First-principles data

Compound & Space group & System & Method & Remark & Calculated band gap [eV] & expt. \\
\hline
AsS₂ & No. 164 & - & HSE12s & - & 0.0 & - \\
Co3Sn2S2 & R-3m & -1.5% biaxial strain in the (10-10) plane & vdW-DF2 & - & 0.0 & unstrained Co3Sn2S2 (R-3m): band gap = 0 eV (a metal, no gap) \\
Ga₅In₂PAs₆ & No. 160 & - & AK13 & - & 0.8 & - \\
Mg3Hg2SeTe4 & R3m & +1% biaxial strain in the (0001) plane & HSE06 & - & 1.2 & - \\
Nb₄Mn & No. 12 & - & HSE06 & - & 0.0 & - \\
AuPb₂O₂I & No. 166 & - & r2SCAN & - & 2.0 & - \\
Cu3Au-type InPt₃ & - & -0.8% axial strain in the [110] direction & OFR2 & - & 0.0 & unstrained InPt3 (Cu3Au type, Pm-3m): band gap = 0 eV (a metal, no gap) \\
Ga₂InAg₃Se₆ & No. 82 & - & HSE06 & - & 1.2 & - \\
V6WFe & P4/mmm & - & PBEsol & - & 0.0 & - \\
TiSiGe & No. 43 & uniaxial [100] strain of +3%, laterally clamped & PBEsol & - & 0.0 & - \\
AsFCl2 & Cm & - & HSE06+D3(BJ) & doubtful: it relaxed to a cell whose proportions differ from the given one's by over 8% & 5.0 & - \\
bismuth disulfide & No. 12 & -1.6% axial strain in the [001] direction & HSE06+D3(BJ) & - & 1.7 & unstrained BiS2 (C2/m): optical gap = 1.1 eV (at an unstated temperature, by UV-Vis-NIR spectroscopy) \\
Ga₅NPAs₃ & No. 1 & P1-type order, 40% pairs of dissimilar atoms & HSE06 & - & 0.7 & - \\
Al₅In₃As₃Sb₅ & No. 160 & - & vdW-DF2 & - & 0.0 & - \\
SbGa₂NAs₂ & No. 44 & - & HSE06 & - & 0.0 & - \\
CH₇N₇O₄ & No. 7 & at a pressure of 1 GPa & DD-r²SCANH & - & 5.6 & - \\
Ir₄LaCaAs₄ & No. 123 & (001) plane strained biaxially by +4.5%, remaining dimensions unchanged & r2SCAN & - & 0.0 & - \\
tungsten dinitride & No. 166 & - & HSE06 & - & 0.0 & - \\
Ba2GaTaO6 & Fm-3m & - & PBEsol & - & 3.9 & - \\
C₉H₈ClNO₃ & No. 2 & at a pressure of 3 GPa & DD-RSH-CAM & - & 5.7 & - \\
Ti₃Si₅C₈ & No. 156 & - & sX-LDA & - & 1.3 & - \\
CdBaAsF & No. 129 & - & evGW0@PBEsol & - & 1.6 & - \\
HgSnS & P3m1 & - & PBEsol & doubtful: it relaxed to a cell whose proportions differ from the given one's by over 8% & 0.0 & - \\
Cu₂PtCo₂Mn₃ & No. 42 & - & PBEsol+DMFT & - & 0.0 & - \\